Q: What does PBE+D3(BJ) give for monoclinic ScSbSeTe2 in Cm?
A: The volume per atom is 27.8 Å³/atom.

Q: What does PET-OMAD-S (machine-learned potential) give for monoclinic ZnCd3Te2Se2 in Pm?
A: The volume per atom is 29.6 Å³/atom.

Task: estimate the PET-OMat-S (machine-learned potential) result for hexagonal SnGe in P63/mmc.
Answer: volume per atom 25.4 Å³/atom

Q: What does PBEsol give for NaGaSeTe in P4mm?
A: The volume per atom is 23.4 Å³/atom.

Task: estimate the MACE-MPA-0 (machine-learned potential) result for rutile tin dioxide.
Answer: volume per atom 12.5 Å³/atom
Measurements on SnO2 (P42/mnm) find a volume of 11.91 Å³/atom (diffraction).

Task: estimate the PBEsol result for wurtzite ZnTe in P63mc.
Answer: volume per atom 27.8 Å³/atom
When it is measured, the volume is 27.59 Å³/atom (diffraction).

Q: What does PBEsol give for cubic SnZn2Hg in F-43m (under 2 GPa)?
A: The volume per atom is 19.7 Å³/atom.

Q: What does PBE+U give for CaV2P4O14 in P-1?
A: The volume per atom is 12.6 Å³/atom.

Q: What does PBE give for cubic Pd5Hf in F-43m (under 5 GPa)?
A: The volume per atom is 16.0 Å³/atom.

Task: estimate the MACE-MPA-0 (machine-learned potential) result for monoclinic Ni3Pt in P2/m.
Answer: volume per atom 12.5 Å³/atom

Task: estimate the GFN1-xTB (tight binding) result for orthorhombic W2SSe3 in Pmm2.
Answer: volume per atom 18.3 Å³/atom

Q: What does MACE-MPA-0 (machine-learned potential) give for orthorhombic lead titanate in Amm2?
A: The volume per atom is 13.1 Å³/atom.
As measured, PbTiO3 (P4mm) has a volume of 12.62 Å³/atom (298 K, diffraction).